DFT results

crystal  symmetry  system  theory  remark  result  experimental value
rhombohedral Cs₄SSe  R3̄m  neutral vacant S site, 24-atom simulation cell  HISS  -  theoretical largest eigenvalue gap in the neighborhood of the Fermi level 2.017 eV  -
orthorhombic AlB₂P₃  Pmm2  neutral vacant P site (next to 4 B), 48-atom simulation cell  r2SCAN  -  theoretical largest eigenvalue gap in the neighborhood of the Fermi level 0.366 eV; theoretical energy of the lowest unoccupied state relative to the highest occupied state 0.000 eV  -
orthorhombic potassium cadmium trichloride (KCdCl₃)  Imma  -  HSE06  -  theoretical largest eigenvalue gap in the neighborhood of the Fermi level 3.690 eV; theoretical energy of the lowest unoccupied state relative to the highest occupied state 3.690 eV  -
delafossite AgInO2  R-3m  Tl substituting for In, 1 in 7  HISS  -  theoretical largest eigenvalue gap in the neighborhood of the Fermi level 2.278 eV; theoretical energy of the lowest unoccupied state relative to the highest occupied state 2.278 eV  undoped AgInO2 (α, delafossite, R-3m): band gap = 1.9 eV
trigonal GaAl₃As₄  P3m1  neutral antisite Al on the As sublattice (site 4 of 4), 32-atom simulation cell  HSE06  doubtful  theoretical largest eigenvalue gap in the neighborhood of the Fermi level 0.444 eV; net spin magnetic moment per cell 0.500 μB; maximum spin magnetic moment on a single atom 0.052 μB  undoped Ga0.25Al0.75As (alloy, F-43m): band gap = 2.0 eV (300 K, indirect, Schottky barrier photoresponse)
tetragonal HfZr₃O₈  I4̄2m  neutral native Hf interstitial, 24-atom simulation cell  HSE06  -  theoretical largest eigenvalue gap in the neighborhood of the Fermi level 2.517 eV; theoretical energy of the lowest unoccupied state relative to the highest occupied state 0.896 eV  -
monoclinic Hf₄SSe₆Te  Cm  -  r2SCAN+D3(BJ)-ATM  -  theoretical largest eigenvalue gap in the neighborhood of the Fermi level 0.438 eV; theoretical energy of the lowest unoccupied state relative to the highest occupied state 0.438 eV  -
trigonal TlMnAlF₆  P312  S atom occupying a F lattice site, 1 in every 18 substituted  PBEsol  -  theoretical largest eigenvalue gap in the neighborhood of the Fermi level 0.793 eV; theoretical energy of the lowest unoccupied state relative to the highest occupied state 0.538 eV  -
orthorhombic HgZn₃S₄  Pmn2₁  -  DD-PBE0  -  theoretical largest eigenvalue gap in the neighborhood of the Fermi level 2.456 eV; theoretical energy of the lowest unoccupied state relative to the highest occupied state 2.456 eV  -
ReCl2Br2  Immm  neutral Br interstitial, 30-atom cell  HISS  -  theoretical largest eigenvalue gap in the neighborhood of the Fermi level 1.764 eV; theoretical energy of the lowest unoccupied state relative to the highest occupied state 1.764 eV; net spin magnetic moment per cell 1 μB; maximum spin magnetic moment on a single atom 1.567 μB  -
monoclinic Sr₂FeAs₂O₆  C2/m  -  PBEsol  -  theoretical largest eigenvalue gap in the neighborhood of the Fermi level 0.776 eV; theoretical energy of the lowest unoccupied state relative to the highest occupied state 0.048 eV  -
monoclinic NaP₄N₇  C2/c  -  PBEsol  -  theoretical largest eigenvalue gap in the neighborhood of the Fermi level 4.139 eV; theoretical energy of the lowest unoccupied state relative to the highest occupied state 4.139 eV  -
monoclinic Li₃HTeO₄  P2₁/m  neutral antisite Li on the Te sublattice, 36-atom simulation cell  GW (G₀W₀@r2SCAN)  doubtful  theoretical largest eigenvalue gap in the neighborhood of the Fermi level 3.699 eV  -
orthorhombic K₂FeC₄O₄  Fddd  Co atom occupying a Fe lattice site, 1 in every 4 substituted  HSE06  -  theoretical largest eigenvalue gap in the neighborhood of the Fermi level 2.505 eV; theoretical energy of the lowest unoccupied state relative to the highest occupied state 0.950 eV; net spin magnetic moment per cell 1 μB; maximum spin magnetic moment on a single atom 0.337 μB  -
orthorhombic LiZnCl₃  Cmc2₁  Cu atom occupying a Zn lattice site, 1 in every 6 substituted  HISS  -  theoretical largest eigenvalue gap in the neighborhood of the Fermi level 3.269 eV; theoretical energy of the lowest unoccupied state relative to the highest occupied state 3.265 eV; net spin magnetic moment per cell 1 μB; maximum spin magnetic moment on a single atom 0.748 μB  -
trigonal Pb₅CdSe₃Te₃  P3m1  neutral antisite Se on the Te sublattice (site 1 of 3), 36-atom simulation cell  HSE06  -  theoretical largest eigenvalue gap in the neighborhood of the Fermi level 0.988 eV; theoretical energy of the lowest unoccupied state relative to the highest occupied state 0.988 eV  -
Cu2HgSnS4  I-42m  -  HISS  -  theoretical largest eigenvalue gap in the neighborhood of the Fermi level 1.387 eV; theoretical energy of the lowest unoccupied state relative to the highest occupied state 1.387 eV  optical gap = 0.9 eV (at an unstated temperature)
triclinic Ba₂GaAsO  P1̄  neutral native Ga interstitial, 30-atom simulation cell  HSE06  -  theoretical largest eigenvalue gap in the neighborhood of the Fermi level 0.488 eV; theoretical energy of the lowest unoccupied state relative to the highest occupied state 0.000 eV  -
Ga6PAs4Sb  Pmm2  Te substituting for As (site 3 of 4), 1 in 8  HSE06  -  theoretical largest eigenvalue gap in the neighborhood of the Fermi level 0.710 eV; theoretical energy of the lowest unoccupied state relative to the highest occupied state 0.000 eV  -
monoclinic Ga₆P₃As₂Sb  Pm  neutral antisite Sb on the As sublattice (site 1 of 2), 24-atom simulation cell  AM05  -  theoretical largest eigenvalue gap in the neighborhood of the Fermi level 0.593 eV; theoretical energy of the lowest unoccupied state relative to the highest occupied state 0.593 eV  -
Ga4AlAsSb4  Imm2  -  HSE06  -  theoretical largest eigenvalue gap in the neighborhood of the Fermi level 0.923 eV; theoretical energy of the lowest unoccupied state relative to the highest occupied state 0.923 eV  -
monoclinic Mg₃Cd₃S₄Te₂  Pm  neutral vacant Te site (site 1 of 2), 48-atom simulation cell  LDA  -  theoretical largest eigenvalue gap in the neighborhood of the Fermi level 1.278 eV; theoretical energy of the lowest unoccupied state relative to the highest occupied state 1.278 eV  -
SbS2  C2/m  Te substituting for Sb (site 2 of 2), 1 in 12  HSE06+D3(BJ)  -  theoretical largest eigenvalue gap in the neighborhood of the Fermi level 1.011 eV; theoretical energy of the lowest unoccupied state relative to the highest occupied state 0.000 eV  -
tetragonal NaAgIn₂Te₄  I4̄  neutral vacant Na site, 32-atom simulation cell  r2SCAN  -  theoretical largest eigenvalue gap in the neighborhood of the Fermi level 1.053 eV; theoretical energy of the lowest unoccupied state relative to the highest occupied state 0.000 eV  -
Sr2CoZnO2Se2  Cm  S substituting for O (next to 1 Zn), 1 in 8  GAM  doubtful  theoretical largest eigenvalue gap in the neighborhood of the Fermi level 0.565 eV  -
cubic Ca₆TiO₈  Fm3̄m  neutral vacant O site (5-fold site), 30-atom simulation cell  HSE06  -  theoretical largest eigenvalue gap in the neighborhood of the Fermi level 3.669 eV; theoretical energy of the lowest unoccupied state relative to the highest occupied state 1.336 eV  -
tetragonal germanium diselenide (GeSe₂)  I4̄2d  Mo atom occupying a Ge lattice site, 1 in every 10 substituted  HSE06  -  theoretical largest eigenvalue gap in the neighborhood of the Fermi level 1.315 eV; theoretical energy of the lowest unoccupied state relative to the highest occupied state 1.315 eV  undoped GeSe2 (amorphous): optical gap = 2.18 eV (298 K, Tauc gap)
rhombohedral Sr₃ScRhO₆  R3̄c  Mn atom occupying a Rh lattice site, 1 in every 4 substituted  r2SCAN+rVV10  -  theoretical largest eigenvalue gap in the neighborhood of the Fermi level 1.190 eV; theoretical energy of the lowest unoccupied state relative to the highest occupied state 1.190 eV  -
tetragonal Lu₂MnSe₄  I4₁/amd  Ca atom occupying a Lu lattice site, 1 in every 8 substituted  HSE06  -  theoretical largest eigenvalue gap in the neighborhood of the Fermi level 1.469 eV; theoretical energy of the lowest unoccupied state relative to the highest occupied state 0.000 eV; net spin magnetic moment per cell 19 μB; maximum spin magnetic moment on a single atom 4.440 μB  -
tetragonal Cd₂HgS₂Se  I4̄m2  As atom occupying a S lattice site, 1 in every 10 substituted  TASK  -  theoretical largest eigenvalue gap in the neighborhood of the Fermi level 1.313 eV; theoretical energy of the lowest unoccupied state relative to the highest occupied state 0.000 eV  -
triclinic Pb₂Sn₂S₃Te  P1̄  neutral vacant Sn site, 32-atom simulation cell  HSE06  -  theoretical largest eigenvalue gap in the neighborhood of the Fermi level 0.443 eV; theoretical energy of the lowest unoccupied state relative to the highest occupied state 0.205 eV  -
hexagonal chromium dinitride (CrN₂)  P6₃/mmc  -  r2SCAN+rVV10  -  theoretical largest eigenvalue gap in the neighborhood of the Fermi level 0.734 eV; theoretical energy of the lowest unoccupied state relative to the highest occupied state 0.734 eV  -